DFT results

revPBE run on Ti3NbN4 (space group P4/mmm) finished: volume = 10.1 Å3/atom
PBEsol run on ordered Ta3Sn0.5Ge0.5 (space group Pm-3), (001) in-plane biaxial strain of +1.5% finished: density of electronic states g(E) within roughly 0.2 eV on either side of the Fermi level = 1.080 states/eV per atom, elastic strain energy = 6.973 meV/atom, avg. in-plane stress (+ = tension) = 4.973 GPa
r2SCAN run on SrSi6N8 (space group Imm2), -4.5% uniaxial deformation along [001] finished: a = 7.954 Å, b lattice parameter = 9.361 Å, lattice parameter c = 4.596 Å, density ρ = 3.574 g/cm3, mean NN distance = 1.763 Å, minimum first-shell coordination distance d_min of Si = 1.674 Å; vs observed: SrSi6N8 (Imm2): a = 7.855, b = 9.26, c = 4.801 Å (single crystal, single-crystal X-ray diffraction, on the paper's own axes)
PET-MAD-S 1.6+D3(BJ) (machine-learned potential) run on WSSe (space group P-3m1) finished: volume = 19.3 Å3/atom
PET-OMat-S (machine-learned potential) run on BaSn (space group Cmcm) finished: volume = 40.8 Å3/atom; vs observed: volume = 38.53 Å³/atom (diffraction)
MACE-MPA-0 (machine-learned potential) run on ScCd4 (space group I4/m) finished: Hill-averaged shear modulus GH = 8.66 GPa, polycrystalline Young's modulus (Hill) = 24.54 GPa, C11 = 63.80 GPa, C12 = 35.85 GPa, C13 = 41.96 GPa, C33 = 75.22 GPa
PBEsol run on Ba8As4OH2 (space group I4/mmm) finished: density ρ = 5.276 g/cm3, mean NN distance = 2.800 Å, lattice parameter c = 35.50 Å
MACE-MPA-0 (machine-learned potential) run on Cd4S2SeTe (space group P3m1), P3m1 order with 40% unlike pairs finished: volume = 29.8 Å3/atom
PBEsol run on fluorite-type PtAl2 (space group Fm-3m) finished: E_f = -0.88 eV atom⁻¹; vs observed: formation enthalpy = -252 kJ/mol (quoted from the de Boer and Pretorius compilations)
rev-vdW-DF2 run on Li2SiO3 (space group Cmc21) finished: volume = 10.0 Å3/atom; vs observed: volume = 9.84 Å³/atom (diffraction)
r2SCAN run on Pb3ZrTi2O9 (space group Pmm2), +1% biaxial strain in the (010) plane (remark: doubtful) finished: hole effective mass mh* harmonically averaged over directions = 0.550 m₀
PET-OMAD-S (machine-learned potential) run on MgIr2O4 (space group Fd-3m), (001) in-plane biaxial strain of +1% finished: volume = 11.6 Å3/atom
HSE06@PBE run on ordered In0.5Al0.5Sb (space group R3m), (0001)-plane biaxial strain: +1.5%, cell clamped out of plane finished: calculated smallest direct gap = 0.882 eV
optB88-vdW run on VMoO5 (space group I4mm) finished: volume = 16.6 Å3/atom; vs observed: VMoO5 (P4/n): volume = 13.30 Å³/atom (diffraction)
PET-OMat-S (machine-learned potential) run on PtNiAl (space group P3m1) finished: softest optical mode frequency at q = 0 (negative if unstable) = 86.74 cm⁻¹
PBE run on AlInO3 (space group R3c) (remark: doubtful: it includes the strain energy of another functional's geometry) finished: E_f = -2.14 eV atom⁻¹